Computed values

Compound	Space group	Functional	Result	experimental value
AgHg4F10	C2/m	r2SCAN shifted to the HSE06 gap	refractive index at 589 nm (at 47° from a) 1.80; refractive index at 589 nm (along b) 1.80; refractive index at 589 nm (at 41° from c) 1.90	-
Y3SbSe2	Immm	r2SCAN+rVV10	unscreened plasma energy of free electrons 5.02 eV; least unscreened plasma energy over polarisations 4.63 eV; lowest plasmon 16.58 eV; sunlight absorbed by an opaque piece 49 %; daylight through a 10 nm film 70 %; width of hyperbolic range 0.00 eV	-
InAs	P42/mnm	HSE06 hybrid DFT	calculated least direct gap 0.55 eV; calculated band gap with spin-orbit coupling 0.43 eV; calculated least direct gap with spin-orbit coupling 0.43 eV	InAs (F-43m): band gap = 0.36 eV; InAs (sphalerite, F-43m): band gap = 0.36 eV (at Γ)
MgTiCoPt	F-43m	r2SCAN meta-GGA	calculated band gap 0.00 eV	-
Sc2RuCu2	I4/mmm	r2SCAN meta-GGA	volume 15.5 Å³ per atom	-
ThOBr	R-3m, #166	HSE06 hybrid DFT	calculated least direct gap 1.44 eV; calculated band gap with spin-orbit coupling 1.41 eV; calculated least direct gap with spin-orbit coupling 1.45 eV	-
Al3CrSc2	P6_3/mmc, #194	r2SCAN meta-GGA	site moments (Sc) -0.09 μB; site moments (Cr) 3.15 μB	-
RhFe2Ti	F-43m, #216	r2SCAN meta-GGA	unscreened plasma energy of free electrons 3.33 eV; lowest plasmon 12.11 eV; sunlight absorbed by an opaque piece 39 %; daylight through a 10 nm film 17 %; mean interband ε2 from 800 to 2500 nm 47	-
Co4Cu3BiO12	Im-3, #204	r2SCAN+U	mean Bader charge (Bi) 2.05 e; mean Bader charge (Cu) 1.31 e; mean Bader charge (Co) 1.58 e; mean Bader charge (O) -1.02 e	-
C17H14Cu2I2NP	P-1, #2	r2SCAN+rVV10	nearest neighbours (Cu–I) 2.56 Å	-
Np2RbCl6	P-1, #2	HSE06 hybrid DFT	calculated least direct gap 2.33 eV	-
SrAu	Pnma	r2SCAN meta-GGA	absorption of a small sphere in water (400 to 700 nm) 37 μm²/μm³; absorption of a small sphere in water (700 to 1350 nm) 6.5 μm²/μm³	-